According to PBEsol, BaSnTi2O6 [Amm2] has a calculated min. direct gap of 2.021 eV.
According to HSE06+D3(BJ), Ba2SnTiO6 [Amm2] (+1.5% uniaxial strain along [001]) has a calculated min. direct gap of 4.310 eV.
In experiments on BN (hexagonal (layered), P63/mmc), the smallest direct gap is 6.42 eV (film, 300 K, photocurrent excitation spectroscopy). At the rev-vdW-DF2 level, BN (boron nitride) [Fmm2] shows a calculated min. direct gap of 4.497 eV.
Measurements on NaBr (Fm-3m) find a band gap of 7.7 eV (single crystal). According to PBE+D3(BJ), rock salt sodium bromide has a calculated min. direct gap of 4.151 eV.
According to HSE06@PBE, Ca2Mg4AsBi3 [Cm] (+2.4% [001] uniaxial strain, lateral dimensions fixed) has a calculated min. direct gap of 0.862 eV.
At the HSEsol level, KNiPS4 [P42/mnm] (+3% (001) biaxial strain) shows a calculated min. direct gap of 2.851 eV.
At the PBEsol level, Al5P3Sb2 [R3m] shows a calculated min. direct gap of 0.538 eV.
In experiments on BaSrTi2O6 (alloy, Pm-3m), the smallest direct gap is 3.96 eV (film, optical transmittance). At the AM05 level, BaSrTi2O6 (BST50) [P4/mmm] shows a calculated min. direct gap of 2.020 eV.
At the PBEsol level, AlGaPAs [Pmm2] shows a calculated min. direct gap of 1.331 eV.
Experiment gives GeO2 (rutile, P42/mnm) a band gap of 4.68 eV. According to PBE+D3(BJ), beta-quartz germania has a calculated min. direct gap of 3.175 eV.
According to PBEsol, Sn3GeO4 [Cm] has a calculated min. direct gap of 1.494 eV.
In experiments on MgZn2O3 (alloy, P63mc), the band gap is 3.99 eV (film, optical transmission). According to HSE06, MgZn2O3 [P3m1] (P3m1 order with 33% unlike pairs) has a calculated min. direct gap of 3.009 eV.
According to PBE, SnSiO4 [Cmmm] (+0.75% (010) biaxial strain) has a calculated min. direct gap of 1.960 eV.
Experimentally, unstrained Si (phase not stated) has a smallest direct gap of 3.4 eV (4.2 K, at Γ point). At the PBEsol level, hexagonal diamond silicon [P63/mmc] (-2.25% biaxial (0001) strain at constant perpendicular cell length) shows a calculated min. direct gap of 1.295 eV.
According to LDA, ZrNBr [Pmmn] (-1.6% biaxial strain in the (001) plane) has a calculated min. direct gap of 1.865 eV.
According to SCAN, TaNSe [C2/m] has a calculated min. direct gap of 1.033 eV.